Relaxed structures from a DFT study of interstitial Co in RuSi (P213)

They can include metastable forms and reference structures, such as a clean host or a free molecule. Learned potentials proposed many of the starting structures, and made any amorphous part.

A periodic cell (CoRu36Si36, charge -3), relaxed in DD-RSH-CAM with forces of up to 0.15 eV/Å left:
73
Lattice="0 -4.7051 -9.4102 -9.4102 0 4.7051 -4.7051 9.4102 0" pbc="T T T"
Ru -5.268 2.92 -7.674
Si -2.809 -2.771 -7.488
Si -5.064 -4.372 -6.706
Si -5.16 0.386 -6.677
Si -5.141 5.118 -6.71
Ru -7.5 -0.609 -6.542
Ru -2.95 -0.567 -6.47
Ru -7.595 4.14 -6.538
Ru -6.366 -3.06 -5.397
Ru -1.794 -2.933 -5.28
Si -9.313 -1.926 -5.345
Ru -11.178 1.788 -5.262
Ru -6.42 1.929 -5.3
Si -4.268 -2.002 -5.118
Si -8.972 2.786 -5.099
Si -4.27 2.792 -5.077
Si -11.364 -0.39 -4.279
Si -1.945 -0.425 -4.295
Si -6.43 -0.113 -4.303
Si -11.347 4.255 -4.349
Si -6.601 4.273 -4.323
Ru -8.831 -4.185 -4.234
Ru -8.874 0.614 -4.123
Ru -4.125 0.558 -4.126
Ru -8.794 5.2 -4.147
Ru -4.17 5.272 -4.14
Co -7.741 -1.669 -4.042
Ru -5.246 -1.876 -2.921
Ru -10.053 -1.814 -2.922
Ru -10.008 2.935 -2.908
Ru -5.27 2.904 -2.861
Ru -5.297 7.605 -2.933
Si -12.197 1.947 -2.761
Si -2.816 1.971 -2.786
Si -7.488 6.608 -2.772
Si -7.481 1.94 -2.748
Si -7.495 -2.991 -2.481
Si -5.139 0.339 -1.92
Si -9.844 0.392 -1.94
Si -9.794 5.118 -1.934
Si -5.109 5.1 -1.939
Ru -2.939 -0.628 -1.792
Ru -7.637 -0.539 -1.755
Ru -12.337 4.139 -1.758
Ru -7.625 4.106 -1.772
Ru -2.911 4.187 -1.777
Ru -1.921 1.721 -0.63
Ru -11.216 1.767 -0.58
Ru -6.498 1.753 -0.551
Ru -6.475 6.452 -0.588
Si -4.287 2.722 -0.459
Ru -11.175 6.419 -0.454
Si -9.013 -1.939 -0.402
Si -9.013 2.753 -0.398
Si -8.985 7.409 -0.413
Si -4.291 7.473 -0.432
Si -6.661 -0.451 0.433
Si -6.623 4.258 0.427
Si -6.648 8.961 0.377
Ru -4.152 0.501 0.533
Si -11.385 4.268 0.45
Ru -8.854 0.559 0.582
Ru -8.784 5.239 0.585
Ru -4.127 5.276 0.567
Ru -5.206 2.864 1.728
Ru -10.023 2.907 1.778
Ru -9.943 7.576 1.795
Si -7.429 1.915 1.908
Si -12.151 6.594 1.945
Si -7.432 6.623 1.929
Si -9.816 0.366 2.79
Si -9.745 5.112 2.793
Ru -12.322 8.782 2.859

A periodic cell (CoRu36Si36, charge -3), relaxed in DD-RSH-CAM with forces of up to 0.14 eV/Å left:
73
Lattice="0 -4.7051 -9.4102 -9.4102 0 4.7051 -4.7051 9.4102 0" pbc="T T T"
Ru -5.271 2.926 -7.682
Si -2.813 -2.769 -7.492
Si -5.075 -4.367 -6.705
Si -5.149 0.394 -6.675
Si -5.139 5.122 -6.715
Ru -7.49 -0.594 -6.512
Ru -2.954 -0.577 -6.47
Ru -7.605 4.151 -6.54
Ru -6.374 -3.057 -5.389
Si -9.311 -1.977 -5.383
Ru -1.793 -2.932 -5.283
Ru -11.18 1.783 -5.264
Ru -6.416 1.952 -5.305
Si -4.276 -2.001 -5.124
Si -8.976 2.796 -5.109
Si -4.262 2.81 -5.073
Si -11.361 -0.401 -4.277
Si -1.945 -0.418 -4.301
Si -6.388 -0.109 -4.349
Si -11.342 4.254 -4.34
Si -6.599 4.277 -4.324
Ru -8.831 -4.175 -4.23
Ru -8.862 0.631 -4.14
Ru -4.134 0.576 -4.148
Ru -8.789 5.211 -4.136
Ru -4.18 5.259 -4.127
Co -7.779 -1.638 -4
Ru -5.268 -1.884 -2.933
Ru -10.06 -1.811 -2.912
Ru -9.987 2.929 -2.914
Ru -5.274 2.896 -2.859
Ru -5.293 7.609 -2.932
Si -12.18 1.944 -2.773
Si -7.482 1.942 -2.75
Si -2.82 1.961 -2.791
Si -7.485 6.617 -2.77
Si -7.456 -3.024 -2.471
Si -5.14 0.334 -1.928
Si -9.827 0.385 -1.946
Si -9.787 5.122 -1.931
Si -5.117 5.095 -1.934
Ru -2.946 -0.629 -1.796
Ru -12.325 4.129 -1.771
Ru -7.62 4.108 -1.759
Ru -2.914 4.176 -1.776
Ru -7.622 -0.566 -1.72
Ru -1.933 1.723 -0.636
Ru -11.202 1.766 -0.594
Ru -6.502 1.751 -0.558
Ru -6.478 6.455 -0.586
Si -4.298 2.724 -0.458
Si -9.023 -1.944 -0.403
Si -9.016 2.747 -0.407
Ru -11.164 6.417 -0.434
Si -8.982 7.409 -0.413
Si -4.29 7.464 -0.436
Si -6.654 -0.447 0.446
Si -6.629 4.265 0.43
Si -6.654 8.967 0.374
Ru -4.16 0.506 0.534
Si -11.39 4.257 0.454
Ru -8.848 0.563 0.589
Ru -8.792 5.247 0.592
Ru -4.126 5.275 0.569
Ru -5.224 2.871 1.729
Ru -10.03 2.886 1.779
Ru -9.943 7.576 1.8
Si -7.437 1.922 1.918
Si -12.153 6.593 1.944
Si -7.431 6.635 1.924
Si -9.823 0.362 2.786
Si -9.75 5.102 2.794
Ru -12.318 8.78 2.87

A periodic cell (CoRu36Si36, charge +1), relaxed in DD-RSH-CAM with forces of up to 0.13 eV/Å left:
73
Lattice="0 -4.7051 -9.4102 -9.4102 0 4.7051 -4.7051 9.4102 0" pbc="T T T"
Ru -5.29 2.906 -7.637
Si -2.771 -2.741 -7.484
Si -5.082 -4.283 -6.679
Si -5.102 0.425 -6.661
Si -5.136 5.094 -6.661
Ru -7.6 -0.57 -6.498
Ru -2.908 -0.542 -6.503
Ru -7.607 4.155 -6.484
Ru -6.471 -2.932 -5.338
Ru -1.772 -2.904 -5.306
Ru -11.187 1.768 -5.302
Ru -6.492 1.783 -5.278
Si -8.995 -1.951 -5.153
Si -4.283 -1.924 -5.133
Si -4.325 2.729 -5.083
Si -8.967 2.76 -5.116
Si -11.32 4.066 -4.597
Si -11.354 -0.408 -4.317
Si -6.63 -0.388 -4.32
Si -1.935 -0.402 -4.312
Si -6.595 4.304 -4.303
Ru -8.836 -4.17 -4.184
Ru -8.839 0.577 -4.158
Ru -4.123 0.566 -4.14
Ru -8.771 5.281 -4.148
Ru -4.16 5.276 -4.126
Co -11.034 5.402 -3.057
Ru -9.994 -1.773 -2.937
Ru -5.276 -1.734 -2.931
Ru -9.951 2.914 -2.907
Ru -5.261 2.896 -2.908
Ru -5.29 7.63 -2.935
Si -7.709 -2.496 -2.778
Si -12.178 1.949 -2.756
Si -7.462 1.934 -2.763
Si -2.752 1.948 -2.779
Si -7.452 6.684 -2.791
Si -9.847 0.453 -1.963
Si -5.105 0.437 -1.942
Si -5.1 5.113 -1.935
Ru -2.92 -0.55 -1.793
Ru -7.654 -0.48 -1.769
Ru -7.525 4.106 -1.752
Ru -2.906 4.14 -1.798
Ru -12.424 4.063 -1.702
Si -9.512 5.159 -1.703
Ru -11.193 1.782 -0.559
Ru -1.772 1.792 -0.584
Ru -11.219 6.52 -0.558
Ru -6.487 6.501 -0.583
Ru -6.468 1.778 -0.549
Si -9.003 -1.92 -0.394
Si -8.989 2.751 -0.418
Si -4.279 2.767 -0.421
Si -8.995 7.505 -0.403
Si -4.317 7.482 -0.433
Si -6.647 -0.409 0.414
Si -11.376 4.292 0.416
Si -6.597 4.316 0.43
Si -6.624 9.005 0.391
Ru -4.119 5.289 0.543
Ru -8.854 0.584 0.557
Ru -4.109 0.574 0.56
Ru -8.814 5.277 0.582
Ru -9.967 2.931 1.772
Ru -5.25 2.927 1.776
Ru -9.95 7.625 1.774
Si -7.458 1.956 1.895
Si -12.152 6.628 1.881
Si -7.463 6.673 1.939
Si -9.836 0.411 2.745
Si -9.8 5.104 2.764
Ru -12.347 8.815 2.812
